Computed values

orthorhombic HgBa₂S₅ [Pnma, orthorhombic] / r2SCAN+D4 / unit-cell edge length a: 12.212 Å / cell length b: 8.655 Å / lattice parameter c: 8.370 Å; vs measured: a = 12.19, b = 8.677, c = 8.371 Å (293 K, diffraction, on the paper's own axes)
A15 PbNb₃ / BLYP / unit-cell edge length a: 5.452 Å; vs measured: a = 5.27 Å (Cr3Si type)
tetragonal AgLaSb₂ [P4/nmm, tetragonal] / vdW-DF-cx / unit-cell edge length a: 4.393 Å / lattice parameter c: 10.660 Å; vs measured: a = 4.391, c = 10.848 Å (tetragonal ZrCuSi2-type, powder XRD)
perovskite CoKF₃ / BEEF-vdW / unit-cell edge length a: 4.167 Å; vs measured: a = 4.069 Å (perovskite)
monoclinic GaCl₃ [C2/m, monoclinic] / DFT-PBE / unit-cell edge length a: 12.896 Å / cell length b: 7.745 Å / lattice parameter c: 7.604 Å / ∠(a, c): 127.43 deg
orthorhombic AlOCl [Pmmn, orthorhombic] / PBE0 / unit-cell edge length a: 3.142 Å / cell length b: 3.621 Å / lattice parameter c: 8.818 Å; vs measured: a = 3.61, b = 3.62, c = 7.67 Å (diffraction, on the paper's own axes)
orthorhombic LiClO₄ [Pnma, orthorhombic] / DFT-r2SCAN / unit-cell edge length a: 8.663 Å / cell length b: 6.789 Å / lattice parameter c: 4.835 Å; vs measured: a = 8.657, b = 6.913, c = 4.832 Å (diffraction, on the paper's own axes)
CsLaP4O12 [P21] / DFT-HSE06 / unit-cell edge length a: 7.276 Å / cell length b: 9.355 Å / lattice parameter c: 8.911 Å / ∠(a, c): 99.33 deg